{"compound": "B1 BeSe", "method": "GFN1-xTB (tight binding)", "average volume per atom [Å³ per atom]": 15.0}
{"compound": "ZnCO3", "space_group": "R-3c", "system": "on the lattice of CdCO3", "method": "DFT-PBE", "calculated band-gap energy [eV]": 2.15}
{"compound": "Zn2Pd3", "space_group": "Fmmm", "method": "PET-OMAD-S (machine-learned potential)", "average volume per atom [Å³ per atom]": 13.9}
{"compound": "PdNi3Ge4", "space_group": "Pm", "system": "+2% uniaxial strain along [010]", "method": "DFT-PBE", "longest Ni–X distance (X = first-shell neighbor) [angstrom]": 2.899, "average Poisson strain [%]": -0.753}
{"compound": "rhombohedral CdPbSSe", "space_group": "R3m", "method": "DFT-PBEsol", "average volume per atom [Å³ per atom]": 23.9}
{"compound": "perovskite SrCoO3", "system": "biaxially strained by +2% in the (111) plane", "method": "PBEsol+U", "mean density of states in a window of roughly ±0.2 eV centred on EF [states/eV per atom]": 0.581, "DOS spin polarization near EF [%]": -61.29, "largest atomic spin magnetic moment [μ_B]": 2.519, "lab value": "unstrained SrCoO3 (cubic perovskite, Pm-3m): ordered moment = 2.1 μB (polycrystal, for Co, electrochemical synthesis)"}
{"compound": "tetragonal MnFePd6", "space_group": "P4/mmm", "method": "DFT-PBE", "ΔEf [eV/atom]": -0.17}
{"compound": "trigonal CdHgSSe", "space_group": "P3m1", "system": "biaxially strained by +2% in the (0001) plane", "method": "Stillinger-Weber (force field)", "remark": "without LO-TO splitting", "highest Γ-point phonon frequency [cm^-1]": 349}
{"compound": "tetragonal Ti2MnCo", "space_group": "P4/mmm", "method": "DFT-PBE", "Fermi-surface average of vF [10⁵ m/s]": 2.759, "largest atomic spin magnetic moment [μ_B]": 0.376}
{"compound": "tetragonal Cu2TlSe2", "space_group": "I4/mmm", "method": "SevenNet-0 (machine-learned potential)", "average volume per atom [Å³ per atom]": 21.4}
{"compound": "cubic AgMo3", "space_group": "Pm-3m", "method": "DFT-PBE", "minimum optical phonon frequency ω_min at the Γ point (imaginary modes negative) [cm^-1]": 147.3}
{"compound": "trigonal ordered InP0.25Sb0.75", "space_group": "P3m1", "method": "DFT-PBEsol", "ΔEf [eV/atom]": -0.06}
{"compound": "tetragonal NaBa2Ta3O10", "space_group": "P4/mmm", "method": "DFT-r2SCAN", "ΔEf [eV/atom]": -3.09}
{"compound": "trigonal Hf2TiO6", "space_group": "P-3m1", "method": "SevenNet-l3i5 (machine-learned potential)", "average volume per atom [Å³ per atom]": 10.4}
{"compound": "cubic K6CdCl8", "space_group": "Fm-3m", "method": "DFT-PBEsol", "me* [m0]": 0.60}
{"compound": "In2CS", "space_group": "P3m1", "method": "PET-OMAD-S (machine-learned potential)", "bulk modulus K [GPa]": 69}
{"compound": "monoclinic CdAl2Se2Te2", "space_group": "C2", "system": "biaxially strained by +1.5% in the (001) plane", "method": "PW91", "hole conductivity effective mass (directional harmonic mean) [m0]": 0.340}
{"compound": "NbSe2", "system": "sheet", "method": "DFT-PBE", "mean density of states in a window of roughly ±0.2 eV centred on EF [states/eV per atom]": 0.906, "average two-dimensional elastic modulus E2D [N/m]": 77.92}
{"compound": "monoclinic Ge5SiP6", "space_group": "Cm", "system": "uniaxial [100] strain of +2.4%", "method": "PBE+D3(BJ)", "me* [m0]": 0.31}
{"compound": "orthorhombic Zr4CN3", "space_group": "Cmmm", "method": "DFT-PBEsol", "mean density of states in a window of roughly ±0.2 eV centred on EF [states/eV per atom]": 0.281}
{"compound": "MoSSe", "system": "nanosheet", "method": "TPSS", "remark": "doubtful", "conduction band minimum below the vacuum level [eV]": 3.69}
{"compound": "TiSnSe4", "system": "sheet", "method": "PW91", "remark": "doubtful", "mean density of states in a window of roughly ±0.2 eV centred on EF [states/eV per atom]": 0.233}
{"compound": "antifluorite Li2O", "system": "biaxially strained by +2.4% in the (110) plane", "method": "DFT-PBE", "remark": "doubtful: it includes the strain energy of another functional's geometry", "strain-induced change in total energy [meV/atom]": 1.639}
{"compound": "orthorhombic B3N2P", "space_group": "Imm2", "system": "uniaxial strain ∥ [100]: +1.6%, transverse dimensions constant", "method": "mBJ", "remark": "doubtful", "hole conductivity effective mass (directional harmonic mean) [m0]": 0.454}
{"compound": "monoclinic ordered Ba0.5Ca0.5Sb2", "space_group": "Pm", "system": "biaxially strained by +1.6% in the (001) plane", "method": "DFT-PBEsol", "average volume per atom [Å³ per atom]": 31.1}
{"compound": "Hg5SeTe4", "space_group": "Imm2", "method": "PET-OMat-S (machine-learned potential)", "minimum optical phonon frequency ω_min at the Γ point (imaginary modes negative) [cm^-1]": 19.43}
{"compound": "orthorhombic CsIn2FeF10", "space_group": "Pmma", "method": "PBE+U", "largest atomic spin magnetic moment [μ_B]": 4.430}
{"compound": "orthorhombic YScBN3", "space_group": "Imm2", "method": "DFT-PBEsol", "average volume per atom [Å³ per atom]": 11.6}
{"compound": "orthorhombic MgZnSeTe", "space_group": "Pmm2", "system": "+1.5% equibiaxial strain in (001), other strain components zero", "method": "DFT-HSE06", "calculated Eg^dir [eV]": 2.169}
{"compound": "Ga4TeSeS2", "system": "nanosheet", "method": "DFT-r2SCAN", "calculated band-gap energy [eV]": 1.83}
{"compound": "cubic LiGa3", "space_group": "Pm-3m", "system": "cell parameters taken from LiAl3", "method": "DFT (LDA)", "remark": "doubtful", "Fermi-surface average of vF [10⁵ m/s]": 12.90}
{"compound": "tetragonal Cu2CdSnS4", "space_group": "I-42m", "system": "cell parameters taken from Cu2CdSnSe4", "method": "DFT-PBEsol", "calculated band-gap energy [eV]": 0.00, "lab value": "unstrained Cu2CdSnS4 (I-42m): band gap = 1.38 eV"}